DFT results

According to DFT (PBEsol), K2IrBr6 (Fm-3m) has a bulk modulus B of 17 GPa.
At the DFT (r2SCAN) level, AsGa₄N₂Sb (Pmm2) shows a cell volume per atom of 18.4 Å³/atom.
According to PET-OMat-S (machine-learned potential), La3Ru2Zn4 (C2/m) (remark: without LO-TO splitting) has a highest Γ-point phonon frequency of 190 cm⁻¹.
At the SCAN+rVV10 level, Cs₂PbTe₂ (Ibam) shows a calculated electronic band gap of 1.77 eV.
At the DFT-LDA level, BrClCu₂I₄ (Pm) (remark: doubtful: it includes the strain energy of another functional's geometry) shows an E_form of -0.50 eV/atom.
At the PET-MAD-S 1.6 (machine-learned potential) level, C₄Pb₅Si (Cm) shows a cell volume per atom of 24.2 Å³/atom.
At the PET-OMat-S (machine-learned potential) level, Mn₂NiSn₃ (Cmmm) shows a bulk modulus B of 71 GPa.
At the DFT (PBEsol) level, LuGa2 (P6/mmm) shows an electronic DOS in a window of about ±0.2 eV centered on the Fermi energy of 0.357 states/eV per atom, a Fermi-surface average of v_F of 7.004 10⁵ m/s, a G_H of 52.06 GPa, an E_VRH of 129.9 GPa, a stiffness matrix element C11 of 167.2 GPa and a stiffness matrix element C12 of 44.74 GPa.
According to DFT (PBEsol), Al₃Ir₂Pt (Cmmm) has a bulk modulus B of 232 GPa.
At the DFT (r2SCAN) level, Ge₂S₃Sn₄Te₃ (P2/m) (external pressure of 3 GPa) shows a calculated electronic band gap of 0.00 eV.
At the SevenNet-l3i5 (machine-learned potential) level, Co₄CuW (F4̄3m) shows a polycrystalline P-wave velocity of 6.365 km s⁻¹, a polycrystalline shear wave velocity of 3.310 km s⁻¹ and a θ_D from elastic constants of 487.1 K.
At the DFT (r2SCAN) level, Ru₃Ti (I4/mmm) shows a stiffness matrix element C13 of 215.9 GPa, a stiffness matrix element C33 of 352.6 GPa, a stiffness matrix element C44 of 138.4 GPa, a Poisson's ratio (Hill) of 0.337, a polycrystalline P-wave velocity of 6.171 km s⁻¹ and a polycrystalline shear wave velocity of 3.059 km s⁻¹.
According to PET-OMAD-S (machine-learned potential), Ag₆GaZn (P6̄m2) has a cell volume per atom of 16.1 Å³/atom.
According to SevenNet-l3i5 (machine-learned potential), Co₄Hf₃V (P4/mmm) (-2% (001) biaxial strain) has a cell volume per atom of 14.8 Å³/atom.
At the HSE06+D3 level, C₂₄H₁₂ (P2₁/c) (external pressure of 2 GPa) shows a calculated minimum vertical band gap of 3.100 eV. When C24H12 (P21/c) is measured, the optical gap is 2.8 eV (film, 100 nm, electron energy-loss spectroscopy).
According to SevenNet-0 (machine-learned potential), Al₂Mo₅ (R3̄m) has a minimum optical phonon frequency ω_min at the Γ point (imaginary modes negative) of -37.45 cm⁻¹.
According to DFT (PBEsol), S₂SeSn₅Te₂ (R3̄m) has an E_form of -0.37 eV/atom.
According to DFT (PBEsol), InLa₄STe₂ (I4/mmm) has a lattice parameter a of 6.290 Å, a cell parameter along the c axis of 12.53 Å, a density of 6.418 g/cc and a mean nearest-neighbor separation of 3.059 Å.
According to DFT (r2SCAN), Fe₃IrSi₄ (R3) has a lattice parameter a of 6.401 Å, a cell parameter along the c axis of 7.837 Å, a density of 8.457 g/cc and a mean nearest-neighbor separation of 2.302 Å.
According to rev-vdW-DF2, S₈Ta₅ (C2/m) (+1.6% (100) biaxial strain) has a cell volume per atom of 18.3 Å³/atom.
At the M06-HF level, CMg₂ (Fm3̄m) (+1% [111] uniaxial strain) shows a calculated minimum vertical band gap of 6.137 eV.
According to DFT (r2SCAN), GaInLa₆ (P6̄m2) has a cell volume per atom of 31.4 Å³/atom.
At the DFT (PBEsol) level, Cu₂HfScSi₂ (P2₁/m) (+1.2% (100) biaxial strain) shows an electronic DOS in a window of about ±0.4 eV centered on the Fermi energy of 0.450 states/eV per atom, an energy relative to the unstrained structure of 3.846 meV atom⁻¹ and an average in-plane stress (tensile positive) of 3.417 GPa.
According to PET-MAD-S 1.6+D3(BJ) (machine-learned potential), Ga₂SSb₂Se₅ (Cm) (-0.75% [001] uniaxial strain) has a cell volume per atom of 24.0 Å³/atom.